Simulation summary

Calculations on klockmannite CuSe [P63/mmc] with DFT (r2SCAN) yield a lattice parameter a of 3.991 Å and a lattice parameter c of 17.355 Å. In the lab, it shows a = 3.939, c = 17.25 Å (powder, X-ray diffraction). Calculations on α-FeP4 with HSE06+D3 yield a lattice parameter a of 4.550 Å, a b-axis length of 13.408 Å, a lattice parameter c of 6.881 Å and an angle between the a and c axes of 101.51 degrees. Calculations on LaPt [Cmcm] with B3LYP yield a lattice parameter a of 4.047 Å, a b-axis length of 11.329 Å and a lattice parameter c of 4.664 Å. When LaPt (Cmcm) is measured, a = 3.974, b = 11.037, c = 4.558 Å (on the paper's own axes). Calculations on KTA (KTiO(AsO4)) with HSE06+D3 yield a lattice parameter a of 13.009 Å, a b-axis length of 6.520 Å and a lattice parameter c of 10.663 Å. As measured, KTiO(AsO4) (Pna21) has a = 13.13, b = 6.581, c = 10.781 Å (diffraction, on the paper's own axes).